Simulation summary

Calculations on defect chalcopyrite HgGa₂S₄ (element: Hg) with r²SCAN, harmonic yield a r2SCAN-calculated lowest optical vibrational frequency at Γ (minus sign for imaginary modes) of 54 1/cm, a r2SCAN wavenumber of the highest optical mode at Γ excluding the non-analytical term of 364 1/cm, a minimum r2SCAN phonon frequency at cell-doubling zone-boundary points (negative if imaginary) of 33 1/cm, a largest imaginary phonon frequency (r2SCAN, given as negative, 0 if none) of 0 1/cm, a maximum phonon wavenumber at the r2SCAN level of 387 1/cm and a first moment of the normalized r2SCAN phonon density of states of 208 1/cm.
With r²SCAN, harmonic, we obtain for rock-salt ScS (Fm3̄m) (at: L) a r2SCAN-calculated lowest optical vibrational frequency at Γ (minus sign for imaginary modes) of 315 1/cm, a r2SCAN wavenumber of the highest optical mode at Γ excluding the non-analytical term of 315 1/cm, a minimum r2SCAN phonon frequency at cell-doubling zone-boundary points (negative if imaginary) of 64 1/cm, a largest imaginary phonon frequency (r2SCAN, given as negative, 0 if none) of 0 1/cm, a maximum phonon wavenumber at the r2SCAN level of 332 1/cm and a first moment of the normalized r2SCAN phonon density of states of 222 1/cm.
With r²SCAN, harmonic, we obtain for BaSiO₃ (P2₁2₁2₁) a r2SCAN-calculated lowest optical vibrational frequency at Γ (minus sign for imaginary modes) of 41 1/cm, a r2SCAN wavenumber of the highest optical mode at Γ excluding the non-analytical term of 1037 1/cm, a minimum r2SCAN phonon frequency at cell-doubling zone-boundary points (negative if imaginary) of 28 1/cm, a largest imaginary phonon frequency (r2SCAN, given as negative, 0 if none) of 0 1/cm, a maximum phonon wavenumber at the r2SCAN level of 1080 1/cm and a first moment of the normalized r2SCAN phonon density of states of 415 1/cm.
With r²SCAN, harmonic, we obtain for LaTiSbO6 (P312) a r2SCAN-calculated lowest optical vibrational frequency at Γ (minus sign for imaginary modes) of 109 1/cm, a r2SCAN wavenumber of the highest optical mode at Γ excluding the non-analytical term of 680 1/cm, a minimum r2SCAN phonon frequency at cell-doubling zone-boundary points (negative if imaginary) of 15 1/cm, a largest imaginary phonon frequency (r2SCAN, given as negative, 0 if none) of 0 1/cm, a maximum phonon wavenumber at the r2SCAN level of 714 1/cm and a first moment of the normalized r2SCAN phonon density of states of 363 1/cm.
With r²SCAN, harmonic, we obtain for LaSnO (P4/nmm) a r2SCAN-calculated lowest optical vibrational frequency at Γ (minus sign for imaginary modes) of 43 1/cm, a r2SCAN wavenumber of the highest optical mode at Γ excluding the non-analytical term of 429 1/cm, a minimum r2SCAN phonon frequency at cell-doubling zone-boundary points (negative if imaginary) of 27 1/cm, a largest imaginary phonon frequency (r2SCAN, given as negative, 0 if none) of 0 1/cm, a maximum phonon wavenumber at the r2SCAN level of 517 1/cm and a first moment of the normalized r2SCAN phonon density of states of 191 1/cm.
Calculations on Rh₅Ge₃ (Pbam) with r²SCAN, harmonic yield a r2SCAN-calculated lowest optical vibrational frequency at Γ (minus sign for imaginary modes) of 24 1/cm, a r2SCAN wavenumber of the highest optical mode at Γ excluding the non-analytical term of 289 1/cm, a minimum r2SCAN phonon frequency at cell-doubling zone-boundary points (negative if imaginary) of 27 1/cm, a largest imaginary phonon frequency (r2SCAN, given as negative, 0 if none) of -32 1/cm and a maximum phonon wavenumber at the r2SCAN level of 292 1/cm.
Calculations on BaAgO₂ (P4/mmm) with r²SCAN, harmonic yield a r2SCAN-calculated lowest optical vibrational frequency at Γ (minus sign for imaginary modes) of 97 1/cm, a r2SCAN wavenumber of the highest optical mode at Γ excluding the non-analytical term of 484 1/cm, a minimum r2SCAN phonon frequency at cell-doubling zone-boundary points (negative if imaginary) of 59 1/cm, a largest imaginary phonon frequency (r2SCAN, given as negative, 0 if none) of 0 1/cm, a maximum phonon wavenumber at the r2SCAN level of 484 1/cm and a first moment of the normalized r2SCAN phonon density of states of 204 1/cm.
Calculations on VO₂(M1) (P2₁/c) with r²SCAN, harmonic yield a r2SCAN-calculated lowest optical vibrational frequency at Γ (minus sign for imaginary modes) of -144 1/cm, a r2SCAN wavenumber of the highest optical mode at Γ excluding the non-analytical term of 667 1/cm, a minimum r2SCAN phonon frequency at cell-doubling zone-boundary points (negative if imaginary) of -165 1/cm, a largest imaginary phonon frequency (r2SCAN, given as negative, 0 if none) of -165 1/cm and a maximum phonon wavenumber at the r2SCAN level of 667 1/cm. In experiments on it, the highest zone-centre phonon is 710 cm⁻¹ (low-temperature phase, infrared-active, E perpendicular to a_m, infrared spectroscopy).
With r²SCAN, harmonic, we obtain for monoclinic perovskite BiScO₃ a r2SCAN-calculated lowest optical vibrational frequency at Γ (minus sign for imaginary modes) of 49 1/cm, a r2SCAN wavenumber of the highest optical mode at Γ excluding the non-analytical term of 662 1/cm, a minimum r2SCAN phonon frequency at cell-doubling zone-boundary points (negative if imaginary) of 38 1/cm, a largest imaginary phonon frequency (r2SCAN, given as negative, 0 if none) of 0 1/cm, a maximum phonon wavenumber at the r2SCAN level of 662 1/cm and a first moment of the normalized r2SCAN phonon density of states of 307 1/cm.
With harmonic phonons (r²SCAN, with PBEsol's Born charges), we obtain for GdScO₃ (P6₃cm) a r2SCAN-calculated lowest optical vibrational frequency at Γ (minus sign for imaginary modes) of 72 1/cm, a r2SCAN wavenumber of the highest optical mode at Γ excluding the non-analytical term of 701 1/cm, a minimum r2SCAN phonon frequency at cell-doubling zone-boundary points (negative if imaginary) of 48 1/cm, a largest imaginary phonon frequency (r2SCAN, given as negative, 0 if none) of 0 1/cm, a maximum phonon wavenumber at the r2SCAN level of 704 1/cm and a first moment of the normalized r2SCAN phonon density of states of 331 1/cm. Measurements on GdScO3 (Pnma) find a highest zone-centre phonon of 669 cm⁻¹ (single crystal, polarized Raman scattering at room temperature).
With r²SCAN+rVV10, harmonic, we obtain for LiHfSe2 (P-3m1) a r2SCAN-calculated lowest optical vibrational frequency at Γ (minus sign for imaginary modes) of 153 1/cm, a r2SCAN wavenumber of the highest optical mode at Γ excluding the non-analytical term of 325 1/cm, a minimum r2SCAN phonon frequency at cell-doubling zone-boundary points (negative if imaginary) of 39 1/cm, a largest imaginary phonon frequency (r2SCAN, given as negative, 0 if none) of -37 1/cm and a maximum phonon wavenumber at the r2SCAN level of 325 1/cm.
Calculations on SrZrGeO₅ (C2/c) (element: Sr) with r²SCAN, harmonic yield a r2SCAN-calculated lowest optical vibrational frequency at Γ (minus sign for imaginary modes) of 51 1/cm, a r2SCAN wavenumber of the highest optical mode at Γ excluding the non-analytical term of 856 1/cm, a minimum r2SCAN phonon frequency at cell-doubling zone-boundary points (negative if imaginary) of 35 1/cm, a largest imaginary phonon frequency (r2SCAN, given as negative, 0 if none) of 0 1/cm, a maximum phonon wavenumber at the r2SCAN level of 859 1/cm and a first moment of the normalized r2SCAN phonon density of states of 353 1/cm.
With r²SCAN, harmonic, we obtain for Ba₂SrTi₂O₇ (Fmm2) a r2SCAN-calculated lowest optical vibrational frequency at Γ (minus sign for imaginary modes) of 75 1/cm, a r2SCAN wavenumber of the highest optical mode at Γ excluding the non-analytical term of 697 1/cm, a minimum r2SCAN phonon frequency at cell-doubling zone-boundary points (negative if imaginary) of 38 1/cm, a largest imaginary phonon frequency (r2SCAN, given as negative, 0 if none) of 0 1/cm, a maximum phonon wavenumber at the r2SCAN level of 791 1/cm and a first moment of the normalized r2SCAN phonon density of states of 297 1/cm.
With r²SCAN, harmonic, we obtain for KSn₂ (P3̄m1) a r2SCAN-calculated lowest optical vibrational frequency at Γ (minus sign for imaginary modes) of 90 1/cm, a r2SCAN wavenumber of the highest optical mode at Γ excluding the non-analytical term of 171 1/cm, a minimum r2SCAN phonon frequency at cell-doubling zone-boundary points (negative if imaginary) of -17 1/cm, a largest imaginary phonon frequency (r2SCAN, given as negative, 0 if none) of -17 1/cm and a maximum phonon wavenumber at the r2SCAN level of 174 1/cm.
Calculations on Zr₆PtBi₂ (P6̄2m) with r²SCAN, harmonic yield a r2SCAN-calculated lowest optical vibrational frequency at Γ (minus sign for imaginary modes) of 81 1/cm, a r2SCAN wavenumber of the highest optical mode at Γ excluding the non-analytical term of 214 1/cm, a minimum r2SCAN phonon frequency at cell-doubling zone-boundary points (negative if imaginary) of 52 1/cm, a largest imaginary phonon frequency (r2SCAN, given as negative, 0 if none) of 0 1/cm, a maximum phonon wavenumber at the r2SCAN level of 218 1/cm and a first moment of the normalized r2SCAN phonon density of states of 135 1/cm.
With r²SCAN, harmonic, we obtain for Cu₃BSe₄ (I4̄2m) a r2SCAN-calculated lowest optical vibrational frequency at Γ (minus sign for imaginary modes) of 81 1/cm, a r2SCAN wavenumber of the highest optical mode at Γ excluding the non-analytical term of 546 1/cm, a minimum r2SCAN phonon frequency at cell-doubling zone-boundary points (negative if imaginary) of 58 1/cm, a largest imaginary phonon frequency (r2SCAN, given as negative, 0 if none) of 0 1/cm, a maximum phonon wavenumber at the r2SCAN level of 546 1/cm and a first moment of the normalized r2SCAN phonon density of states of 203 1/cm.
With r²SCAN, harmonic, we obtain for Sc2AlSi2 (P4/mbm) a r2SCAN-calculated lowest optical vibrational frequency at Γ (minus sign for imaginary modes) of 142 1/cm, a r2SCAN wavenumber of the highest optical mode at Γ excluding the non-analytical term of 436 1/cm, a minimum r2SCAN phonon frequency at cell-doubling zone-boundary points (negative if imaginary) of 110 1/cm, a largest imaginary phonon frequency (r2SCAN, given as negative, 0 if none) of 0 1/cm, a maximum phonon wavenumber at the r2SCAN level of 440 1/cm and a first moment of the normalized r2SCAN phonon density of states of 254 1/cm.
Calculations on ilmenite-type ZnTiO3 (R-3) with r²SCAN, harmonic yield a r2SCAN-calculated lowest optical vibrational frequency at Γ (minus sign for imaginary modes) of 138 1/cm, a r2SCAN wavenumber of the highest optical mode at Γ excluding the non-analytical term of 705 1/cm, a minimum r2SCAN phonon frequency at cell-doubling zone-boundary points (negative if imaginary) of 89 1/cm, a largest imaginary phonon frequency (r2SCAN, given as negative, 0 if none) of 0 1/cm, a maximum phonon wavenumber at the r2SCAN level of 766 1/cm and a first moment of the normalized r2SCAN phonon density of states of 361 1/cm.
Calculations on Sc6O5 (C2/m) with r²SCAN, harmonic yield a r2SCAN-calculated lowest optical vibrational frequency at Γ (minus sign for imaginary modes) of 168 1/cm, a r2SCAN wavenumber of the highest optical mode at Γ excluding the non-analytical term of 465 1/cm, a minimum r2SCAN phonon frequency at cell-doubling zone-boundary points (negative if imaginary) of 106 1/cm, a largest imaginary phonon frequency (r2SCAN, given as negative, 0 if none) of 0 1/cm, a maximum phonon wavenumber at the r2SCAN level of 465 1/cm and a first moment of the normalized r2SCAN phonon density of states of 303 1/cm.
Calculations on Sc3GeN2 (P-3m1) with r²SCAN, harmonic yield a r2SCAN-calculated lowest optical vibrational frequency at Γ (minus sign for imaginary modes) of 123 1/cm, a r2SCAN wavenumber of the highest optical mode at Γ excluding the non-analytical term of 557 1/cm, a minimum r2SCAN phonon frequency at cell-doubling zone-boundary points (negative if imaginary) of 32 1/cm, a largest imaginary phonon frequency (r2SCAN, given as negative, 0 if none) of 0 1/cm, a maximum phonon wavenumber at the r2SCAN level of 570 1/cm and a first moment of the normalized r2SCAN phonon density of states of 314 1/cm.
Calculations on Be₂TeSe (I4̄2d) with r²SCAN, harmonic yield a r2SCAN-calculated lowest optical vibrational frequency at Γ (minus sign for imaginary modes) of 117 1/cm, a r2SCAN wavenumber of the highest optical mode at Γ excluding the non-analytical term of 568 1/cm, a minimum r2SCAN phonon frequency at cell-doubling zone-boundary points (negative if imaginary) of 82 1/cm, a largest imaginary phonon frequency (r2SCAN, given as negative, 0 if none) of 0 1/cm, a maximum phonon wavenumber at the r2SCAN level of 568 1/cm and a first moment of the normalized r2SCAN phonon density of states of 300 1/cm.
Calculations on rock-salt TiN (Fm-3m) with r²SCAN, harmonic yield a r2SCAN-calculated lowest optical vibrational frequency at Γ (minus sign for imaginary modes) of 522 1/cm, a r2SCAN wavenumber of the highest optical mode at Γ excluding the non-analytical term of 522 1/cm, a minimum r2SCAN phonon frequency at cell-doubling zone-boundary points (negative if imaginary) of 187 1/cm, a largest imaginary phonon frequency (r2SCAN, given as negative, 0 if none) of 0 1/cm, a maximum phonon wavenumber at the r2SCAN level of 601 1/cm and a first moment of the normalized r2SCAN phonon density of states of 393 1/cm.
Calculations on CuAu₂SbTe₄ (I4̄2m) (element: Te) with r²SCAN+rVV10, harmonic yield a r2SCAN-calculated lowest optical vibrational frequency at Γ (minus sign for imaginary modes) of 29 1/cm, a r2SCAN wavenumber of the highest optical mode at Γ excluding the non-analytical term of 175 1/cm, a minimum r2SCAN phonon frequency at cell-doubling zone-boundary points (negative if imaginary) of 17 1/cm, a largest imaginary phonon frequency (r2SCAN, given as negative, 0 if none) of 0 1/cm, a maximum phonon wavenumber at the r2SCAN level of 180 1/cm and a first moment of the normalized r2SCAN phonon density of states of 100 1/cm.
Calculations on NdMg3 (Fm-3m) with r²SCAN+rVV10, harmonic yield a r2SCAN-calculated lowest optical vibrational frequency at Γ (minus sign for imaginary modes) of 174 1/cm, a r2SCAN wavenumber of the highest optical mode at Γ excluding the non-analytical term of 242 1/cm, a minimum r2SCAN phonon frequency at cell-doubling zone-boundary points (negative if imaginary) of 57 1/cm, a largest imaginary phonon frequency (r2SCAN, given as negative, 0 if none) of 0 1/cm, a maximum phonon wavenumber at the r2SCAN level of 242 1/cm and a first moment of the normalized r2SCAN phonon density of states of 167 1/cm.
With r²SCAN, harmonic, we obtain for PrRh₅P₂ (Immm) a r2SCAN-calculated lowest optical vibrational frequency at Γ (minus sign for imaginary modes) of 60 1/cm, a r2SCAN wavenumber of the highest optical mode at Γ excluding the non-analytical term of 423 1/cm, a minimum r2SCAN phonon frequency at cell-doubling zone-boundary points (negative if imaginary) of -28 1/cm, a largest imaginary phonon frequency (r2SCAN, given as negative, 0 if none) of -28 1/cm and a maximum phonon wavenumber at the r2SCAN level of 423 1/cm.
Calculations on tetradymite-type Sb2Te2Se (R-3m) (element: Sb) with r²SCAN+rVV10, harmonic yield a r2SCAN-calculated lowest optical vibrational frequency at Γ (minus sign for imaginary modes) of 44 1/cm, a r2SCAN wavenumber of the highest optical mode at Γ excluding the non-analytical term of 184 1/cm, a minimum r2SCAN phonon frequency at cell-doubling zone-boundary points (negative if imaginary) of 16 1/cm, a largest imaginary phonon frequency (r2SCAN, given as negative, 0 if none) of 0 1/cm, a maximum phonon wavenumber at the r2SCAN level of 186 1/cm and a first moment of the normalized r2SCAN phonon density of states of 95 1/cm. In the lab, it shows a highest zone-centre phonon of 168 cm⁻¹ (rhombohedral tetradymite-type, 300 K, polarised micro-Raman).
With r²SCAN, harmonic, we obtain for Sr2LaSbO6 (P21/c) a r2SCAN-calculated lowest optical vibrational frequency at Γ (minus sign for imaginary modes) of 81 1/cm, a r2SCAN wavenumber of the highest optical mode at Γ excluding the non-analytical term of 699 1/cm, a minimum r2SCAN phonon frequency at cell-doubling zone-boundary points (negative if imaginary) of 41 1/cm, a largest imaginary phonon frequency (r2SCAN, given as negative, 0 if none) of 0 1/cm, a maximum phonon wavenumber at the r2SCAN level of 699 1/cm and a first moment of the normalized r2SCAN phonon density of states of 293 1/cm.
Calculations on HgIn₂GeAs₄ (I4̄2m) with r²SCAN+rVV10, harmonic yield a r2SCAN-calculated lowest optical vibrational frequency at Γ (minus sign for imaginary modes) of 35 1/cm, a r2SCAN wavenumber of the highest optical mode at Γ excluding the non-analytical term of 260 1/cm, a minimum r2SCAN phonon frequency at cell-doubling zone-boundary points (negative if imaginary) of 28 1/cm, a largest imaginary phonon frequency (r2SCAN, given as negative, 0 if none) of 0 1/cm, a maximum phonon wavenumber at the r2SCAN level of 264 1/cm and a first moment of the normalized r2SCAN phonon density of states of 148 1/cm.
With r²SCAN, harmonic, we obtain for Ca₃Ga₂N₄ (I4₁/acd) a r2SCAN-calculated lowest optical vibrational frequency at Γ (minus sign for imaginary modes) of 28 1/cm, a r2SCAN wavenumber of the highest optical mode at Γ excluding the non-analytical term of 696 1/cm, a minimum r2SCAN phonon frequency at cell-doubling zone-boundary points (negative if imaginary) of 11 1/cm, a largest imaginary phonon frequency (r2SCAN, given as negative, 0 if none) of 0 1/cm, a maximum phonon wavenumber at the r2SCAN level of 696 1/cm and a first moment of the normalized r2SCAN phonon density of states of 322 1/cm.
Calculations on K2ZnS2 (Ibam) with r²SCAN, harmonic yield a r2SCAN-calculated lowest optical vibrational frequency at Γ (minus sign for imaginary modes) of 90 1/cm, a r2SCAN wavenumber of the highest optical mode at Γ excluding the non-analytical term of 304 1/cm, a minimum r2SCAN phonon frequency at cell-doubling zone-boundary points (negative if imaginary) of 31 1/cm, a largest imaginary phonon frequency (r2SCAN, given as negative, 0 if none) of 0 1/cm, a maximum phonon wavenumber at the r2SCAN level of 314 1/cm and a first moment of the normalized r2SCAN phonon density of states of 155 1/cm.
With harmonic phonons (r²SCAN, with PBEsol+U's Born charges), we obtain for Ca₅V₃O₁₃ (P6₃/m) a r2SCAN-calculated lowest optical vibrational frequency at Γ (minus sign for imaginary modes) of 26 1/cm, a r2SCAN wavenumber of the highest optical mode at Γ excluding the non-analytical term of 949 1/cm, a minimum r2SCAN phonon frequency at cell-doubling zone-boundary points (negative if imaginary) of 43 1/cm, a largest imaginary phonon frequency (r2SCAN, given as negative, 0 if none) of 0 1/cm, a maximum phonon wavenumber at the r2SCAN level of 949 1/cm and a first moment of the normalized r2SCAN phonon density of states of 363 1/cm.
With r²SCAN+rVV10, harmonic, we obtain for chalcopyrite MgSiAs2 (I-42d) (element: Mg) a r2SCAN-calculated lowest optical vibrational frequency at Γ (minus sign for imaginary modes) of 83 1/cm, a r2SCAN wavenumber of the highest optical mode at Γ excluding the non-analytical term of 396 1/cm, a minimum r2SCAN phonon frequency at cell-doubling zone-boundary points (negative if imaginary) of 60 1/cm, a largest imaginary phonon frequency (r2SCAN, given as negative, 0 if none) of 0 1/cm, a maximum phonon wavenumber at the r2SCAN level of 429 1/cm and a first moment of the normalized r2SCAN phonon density of states of 230 1/cm.